First-principles data

Experimentally, GaP (F-43m) has a volume of 20.24 Å³/atom (diffraction).
Q: What does DFT-PBE give for zinc blende gallium monophosphide [F-43m]?
A: The volume is 20.8 Å³ per atom.

Task: estimate the DFT-PBEsol result for yttrium aluminum gallium oxide (YAl2GaO6) [R3].
Answer: formation energy -2.89 eV per atom